{"formula": "potassium niobium oxide (KNbO3)", "sg": "R3m", "xc": "hybrid DFT (HSE06)", "mean atomic volume [Å³/atom]": 29, "experiment": "KNbO3 (P4mm): volume 12.98 Å³/atom (diffraction)"}
{"formula": "Al2ZrSn4O13", "sg": "P2/m", "case": "(101) surface", "xc": "DFT (r2SCAN)", "surface energy per unit area [J m⁻²]": 1.5}